Simulation summary

rocksalt scandium monosulfide | PBE | volume 17.7 Å^3/atom; vs lab value: volume = 17.23 Å³/atom (diffraction)
tetragonal ordered Sn₀.₅Si₀.₅O₂ [I4̄, No. 82], fixed GeSiO₄ cell | PBEsol | calculated bandgap energy 3.21 eV
2H-gallium(III) arsenide | HSE06@PBE | calculated direct band gap 1.241 eV; vs lab value: GaAs (sphalerite, F-43m): band gap = 1.42 eV (298 K)
hexagonal YGa₂ [P6/mmm, No. 191] | PBEsol (remark: doubtful) | unit cell dimension a 4.161 Å; vs lab value: a = 4.197, c = 4.094 Å (polycrystal, powder X-ray diffraction)
ScAl2N3 [P3m1], +1% uniaxial strain along [0001] | PBE | electron band mass 1.16 m₀
rhombohedral boron subphosphide [R3̄m, No. 166] | HSE06@PBE | calculated direct band gap 3.472 eV
InAuCuSn [P3m1] | PBEsol | lowest optical phonon frequency at Γ (imaginary shown as negative) 91.91 1/cm | ρab (phonon-limited, 300 K) 6.777 μΩ-cm | c-axis ρe-ph at room temperature 10.89 μΩ-cm | dimensionless electron–phonon coupling λel-ph 0.362 | electron mean free path λ (300 K) 14.16 nm
rhombohedral ordered Mg₀.₅Cd₀.₅Se [R3m, No. 160] | PBEsol | K0 50 GPa